Computed values

According to r2SCAN meta-GGA, potassium (111) (space group #229) (t_film = 12.2 Å) has a D(E) averaged from about 0.2 eV below to about 0.2 eV above E_F of 0.721 states/eV per atom.

At the DFT-LDA level, Sn2GeSi (space group #156) shows a D(E) averaged from about 0.4 eV below to about 0.4 eV above E_F of 0.148 states/eV per atom.

According to rev-vdW-DF2, a two-dimensional (2D) nanosheet of chromium sulfide bromide (space group #59) (layer number N = 1) has an ionization potential (IP) of 5.97 eV.

As measured, InSe (layered) has a smallest direct gap of 1.42 eV (optical). According to LAK, monoclinic indium monoselenide has a calculated minimum vertical band gap of 1.745 eV.

At the DFT (PBE) level, SiGe (space group Imm2) (remark: doubtful: it includes the strain energy of another functional's geometry) shows a formation energy from the elements of 0.03 eV/atom.

At the DFT-LDA level, a neutral Ti vacancy (V(Ti)) (11-fold site) in Ti2Ga (space group #194) (supercell size: 36 atoms, chemical potential limit: Ti-rich) (remark: doubtful: it includes the strain energy of another functional's geometry) shows a formation energy of 2.23 eV.

In the lab, CrSb (P63/mmc) shows a formation enthalpy of -6 kJ/mol, or -0.031 eV per atom (give or take 0.028, at 298 K, by direct synthesis calorimetry). At the DFT (PBE) level, NiAs-type chromium antimonide (space group #194) shows a formation energy from the elements of 0.10 eV/atom.

At the DFT (PBE) level, the (11-20) surface of HgZnTe2 (space group P3m1) (9.0 Å film) shows an ionization potential (IP) of 5.25 eV.